Calculated properties

CsHgBrI2 [P21/m] was studied in hybrid DFT (HSE06), where its energy of formation equals -1.10 eV per atom. Within r2SCAN+D3(BJ)-ATM+SOC, tetragonal VPt<sub>8</sub> [#139] (remark: doubtful: it includes the strain energy of another functional's geometry) is found to have an energy of formation of -0.27 eV per atom. Within DFT (PBEsol), trigonal KV<sub>2</sub>Cl<sub>6</sub> [#162] is found to have an energy of formation of -1.48 eV per atom. tetragonal YRh<sub>2</sub>Zn<sub>4</sub> [#136] was studied in DFT (PBEsol), where its energy of formation equals -0.45 eV per atom. Within r2SCAN-L, hexagonal PbZnSe<sub>2</sub> [#186] (remark: doubtful: it includes the strain energy of another functional's geometry) is found to have an energy of formation of -0.63 eV per atom. orthorhombic GeSiO<sub>4</sub> [#47] was studied in SevenNet-0 (machine-learned potential), where its energy of formation equals -2.10 eV per atom. Within DFT (r2SCAN), AlGa3N2PSb [Imm2] is found to have an energy of formation of -0.20 eV per atom. tetragonal Ir<sub>2</sub>Rh [#139] was studied in hybrid DFT (HSE06) (remark: doubtful: it includes the strain energy of another functional's geometry), where its energy of formation equals -0.01 eV per atom. orthorhombic Ba<sub>2</sub>CdP<sub>2</sub> [#36] was studied in PET-OMAD-S (machine-learned potential), where its energy of formation equals -0.89 eV per atom. Within DFT (r2SCAN), Al4CO4 [Cmc21] is found to have an energy of formation of -2.57 eV per atom. As measured, it has a formation enthalpy of -2303 kJ/mol (powder, 298.15 K, vapour pressure measurements). monoclinic TaNbAsP [#8] was studied in PET-OMAD-S (machine-learned potential), where its energy of formation equals -0.87 eV per atom. trigonal RbKZn<sub>2</sub>P<sub>2</sub> [#164] was studied in DFT-LDA (remark: doubtful: it includes the strain energy of another functional's geometry), where its energy of formation equals -0.41 eV per atom.